DFT results

- ordered Sn<sub>0.125</sub>Si<sub>0.375</sub>Ge<sub>0.5</sub> in I2<sub>1</sub>2<sub>1</sub>2<sub>1</sub>: DFT (LDA) (remark: doubtful: it includes the strain energy of another functional's geometry) heat of formation 0.1 eV atom⁻¹
- Al1 Mo4 Se8 in F-43m, initially F-43m: DFT-PBE heat of formation -0.6 eV atom⁻¹
- Al1 C1 Hf1 Ta1 in P-3m1: DFT-PBE (remark: doubtful: it includes the strain energy of another functional's geometry) heat of formation -0.6 eV atom⁻¹
- Al2 B2 W1 in Imm2: DFT-PBE (remark: doubtful: it includes the strain energy of another functional's geometry) heat of formation 0.1 eV atom⁻¹
- Al8 Cu1 Ir2 Ni1 in C222: DFT-PBEsol heat of formation -0.5 eV atom⁻¹
- C1 N2 Ta1 W2 in P-6m2: DFT-PBEsol heat of formation -0.7 eV atom⁻¹
- hafnium silicate in P2: SevenNet-l3i5+D3(BJ) (machine-learned potential) heat of formation -3.0 eV atom⁻¹; vs experiment: HfSiO4 (hafnon (zircon structure), I41/amd): formation enthalpy = -2050.6 kJ/mol (298 K, drop solution calorimetry)
- Al2 As2 Ga1 Sb1 in P3m1: DFT (LDA) heat of formation -0.3 eV atom⁻¹
- Co3 Ga1 Mn3 Pb1 in P4mm: optB86b-vdW heat of formation 0.2 eV atom⁻¹
- CuTl5Se8 in P-42m: DFT-PBEsol heat of formation -0.1 eV atom⁻¹
- Cd3 Mg1 S6 Zn2 in P3m1: PBE+D3(BJ) (remark: doubtful: it includes the strain energy of another functional's geometry) heat of formation -0.9 eV atom⁻¹
- S4 Se4 Ta1 W3 in P3m1: PBE+D3(BJ) heat of formation -0.8 eV atom⁻¹
- lanthanum titanium trioxide in P3m1: DFT-PBE heat of formation -2.9 eV atom⁻¹
- Ta<sub>3</sub>AlC<sub>2</sub> MAX phase: DFT-PBE heat of formation -0.6 eV atom⁻¹
- C6 Si5 Sn1 in P3m1: DFT (LDA) (remark: doubtful: it includes the strain energy of another functional's geometry) heat of formation 0.0 eV atom⁻¹
- Ga5Sb3Bi2 in R3m: DFT-PBE heat of formation -0.1 eV atom⁻¹
- ordered CdSe<sub>0.375</sub>Te<sub>0.625</sub> in Pm, Pm atomic arrangement with 33% mixed pairs: DFT (r2SCAN) heat of formation -0.6 eV atom⁻¹
- IrTe2 in Pa-3: DFT-PBE (remark: doubtful: it includes the strain energy of another functional's geometry) heat of formation -0.1 eV atom⁻¹
- 4H-GeC in P63mc, started as P63mc (form 1): DFT-PBE (remark: doubtful: it includes the strain energy of another functional's geometry) heat of formation 0.4 eV atom⁻¹
- Cu2 Ge1 Pb1 Se4 in I-4: PET-MAD-S 1.6 (machine-learned potential) heat of formation -0.3 eV atom⁻¹
- ordered Ge<sub>2.5</sub>Si<sub>0.5</sub>N<sub>4</sub> in F-43m: PBE+D3 (remark: doubtful: it includes the strain energy of another functional's geometry) heat of formation -0.1 eV atom⁻¹
- Al3 Fe1 Zn2 in R-3c: DFT-PBE heat of formation -0.1 eV atom⁻¹
- Ge3STe2 in I4/mmm: DFT-PBEsol heat of formation -0.1 eV atom⁻¹
- As1 Cr1 P2 Ta1 W1 in Cm: DFT-PBE (remark: doubtful: it includes the strain energy of another functional's geometry) heat of formation -0.4 eV atom⁻¹
- ordered Hf<sub>0.5</sub>Ti<sub>0.5</sub>N in P4/mmm: SevenNet-0 (machine-learned potential) heat of formation -1.8 eV atom⁻¹
- SbBN2 in P3m1: DFT-PBEsol heat of formation 0.3 eV atom⁻¹
- bismuth antimonide in P6<sub>3</sub>mc: rSCAN heat of formation 0.1 eV atom⁻¹
- γ-silicon nitride: PBE+D3(BJ) (remark: doubtful: it includes the strain energy of another functional's geometry) heat of formation -1.1 eV atom⁻¹; vs experiment: formation enthalpy = -776 kJ/mol, or -1.149 eV/atom (powder, oxide melt drop solution calorimetry)
- Al2 Ba1 S6 Zr1 in I-42m: SevenNet-l3i5 (machine-learned potential) heat of formation -1.2 eV atom⁻¹
- B2 C4 Lu2 Ni3 in Cmmm: DFT-PBE heat of formation -0.2 eV atom⁻¹
- In1 Ni1 Si1 in I4mm: DFT-PBEsol heat of formation 0.0 eV atom⁻¹
- CoRuSi2 in P4mm: DFT-PBE heat of formation -0.4 eV atom⁻¹